In the lab, Ba2CoLa2O12Te2 (R-3) shows a saturation moment per atom of 0.1105 μB (powder, in a saturating field, 1.3 K, pulsed-field magnetisation). r²SCAN+rVV10 predicts that Ba₂CoLa₂O₁₂Te₂ in R-3 has a magnetization M of 0.2 μB per atom.